Compound, Symmetry, Case, Functional, Result, expt.
SrBa₂TeO₆, R-3, Sr vacancy, HSE, trap level Et − Ev (4+/3+) 0.65 eV; trap depth Ec − Et (4+/3+) 4.63 eV; trap level Et − Ev (3+/2+) 0.83 eV; trap depth Ec − Et (3+/2+) 4.45 eV; trap level Et − Ev (2+/+) 1.20 eV; trap depth Ec − Et (2+/+) 4.08 eV, -
SnHfS₃, Pnma, -, r2SCAN+rVV10, average volume per atom 24 Å^3/atom, volume 23.42 Å³/atom (diffraction)
MoTaO₄, Cmmm, -, r2SCAN+U, net magnetic moment μ 0.0 μB per atom, -
Cd₂HgMgS₄, I-42m, Cd vacancy, r2SCAN+rVV10 with HSE06 band edges, trap level Et − Ev (3+/2+) 0.05 eV; trap depth Ec − Et (3+/2+) 2.16 eV; trap level Et − Ev (2+/0) 0.78 eV; trap depth Ec − Et (2+/0) 1.43 eV; trap level Et − Ev (−/2−) 1.16 eV; trap depth Ec − Et (−/2−) 1.06 eV, -